DFT results

1. cubic Dy2O3 (dysprosia) (Ia-3, No. 206), interstitial Ru atom: HSE06 (remark: further charges may be stable; 4f levels left out) transition level above valence band (+4/+3) 0.52 eV, transition level below conduction band (+4/+3) 4.97 eV, transition level above valence band (+3/+2) 1.46 eV, transition level below conduction band (+3/+2) 4.02 eV, transition level above valence band (+2/+1) 3.61 eV, transition level below conduction band (+2/+1) 1.88 eV
2. tetragonal AgIn3P2Se2 (P-4m2, No. 115), vacancy on the In sublattice, defect at 1d (0, 0, 0.5), synthesis conditions under which it forms most readily: r²SCAN+rVV10 with HSE06 band edges formation energy with Fermi level at valence band top (charge +1) 2.32 eV, formation energy with Fermi level at valence band top (charge 0) 2.98 eV, formation energy with Fermi level at valence band top (charge -3) 5.19 eV
3. Ta4AlC3 MAX phase: r²SCAN volume 12.7 Å³ per atom [measured: volume 12.64 Å³/atom (293 K, diffraction)]
4. trigonal SrCa2Se3 (P-3m1, No. 164), vacancy on the Sr sublattice: r²SCAN+rVV10 with HSE06 band edges transition level above valence band (-1/-2) 0.82 eV, transition level below conduction band (-1/-2) 2.15 eV
5. (010)-oriented orthorhombic SrMgN surface (Cmcm, No. 63), Sr termination above N: r²SCAN+rVV10 surface energy 0.42 J/m²
6. tetragonal TiAl3 (titanium trialuminide) (I4/mmm, No. 139), Bi in dilute solid solution: r²SCAN (remark: it replaces Al) heat of solution at saturation 1.19 eV, change of volume 11.1 Å³ per solute atom
7. trigonal CaIr2O6 (P-31m, No. 162), Ca–Ir exchange defect, charge: 0: r²SCAN energy to exchange two nearby atoms 3.93 eV
8. (101)-oriented Ruddlesden–Popper Sr4V3O10 surface, O termination above Sr, O, Sr and O and, on the other side, Sr termination above O, Sr and O: r²SCAN mean surface energy 1.27 J/m², mean tensile surface stress averaged over directions 1.2 N/m
9. SiO2 (P3221), Ge migration by the interstitial mechanism, α-quartz, charge 0: r²SCAN (remark: r2SCAN's barrier changed by +0.38 eV from the smaller supercell to the larger, so it may not be converged in the cell's size; The lowest form's or the saddle's largest moves, in the smaller cell and then in HSE06, add up to over 0.8 Å, so HSE06's value is less sure) migration barrier (along [0 0 1]) 1.06 eV, upper bound on the migration barrier (in all three dimensions) 1.29 eV
10. triclinic SrY2Si3O10 (P-1, No. 2), vacancy on the Sr sublattice: DD-RSH-CAM transition level above valence band (+2/+1) 2.33 eV, transition level below conduction band (+2/+1) 6.52 eV
11. orthorhombic CaNb2O4 (Pbcm, No. 57), N substituting for O, crystallographic site 8e at (0.01, 0.14, 0.5), synthesis conditions most favoring the defect: r²SCAN with HSE06 band edges formation energy with Fermi level at valence band top (charge 0) 1.11 eV, formation energy with Fermi level at valence band top (charge -1) 1.18 eV
12. BaTe2 (C2/m): r²SCAN+rVV10 layer ionisation energy 4.49 eV, layer electron affinity 3.03 eV, layer thickness between outermost nuclei 2.78 Å, layer spacing in the crystal 5.52 Å, shortest contact between layers 3.71 Å